DFT results

With r2SCAN, we obtain for Zr5N6 (Cmcm) a crystallographic density Dx of 6.65 g cm⁻³, a formation energy ΔEcp relative to the most competing phases of 18 meV per atom, a cohesive energy of the solid of 7.04 eV per atom and a N(EF) of 0.24 per eV per atom.
With r2SCAN+rVV10, we obtain for ScGeSe3(0001) (R-3) a surface formation energy of 0.15 J m⁻².
Calculations on the (10-17) surface of NaInS2 (R-3m) with r2SCAN yield a surface formation energy of 0.43 J m⁻².
With r2SCAN, we obtain for VFe4Co3(21-31) (R-3m) a surface formation energy of 2.78 J m⁻².
Calculations on a neutral Te vacancy in Rb5LaBi4Te10 (C2/m) (Te-rich) with r2SCAN+rVV10 yield an E_f of 2.38 eV.
Calculations on SbB3O6 (Pa-3) with r2SCAN yield a magnetization M of 0.00 μ_B/atom.
With r2SCAN, we obtain for Gd3GeO5N (Cmc2_1) a B0 of 141 GPa.
With r2SCAN+rVV10, we obtain for Ruddlesden-Popper Ba2PbO4 (I4/mmm) a computed VBM–CBM gap of 1.76 eV. When it is measured, the band gap is 1.7 eV (tetragonal, powder).
With r2SCAN, we obtain for Th3MnSi5 (P6/mmm) a magnetization M of 0.00 μ_B/atom.
Calculations on LuBiO4 (P4/nbm) with DD-r2SCANH with spin-orbit coupling yield a DD-r²SCANH Eg(min. direct) − Eg(fundamental) of 0.07 eV.
With r2SCAN+rVV10, we obtain for WAs2Te2 (P3m1) (remark: with spin-orbit coupling) a formation energy ΔEcp relative to the most competing phases of 36 meV per atom.
Calculations on YHf4N6(130) (Cmcm) with r2SCAN yield a surface formation energy of 1.68 J m⁻².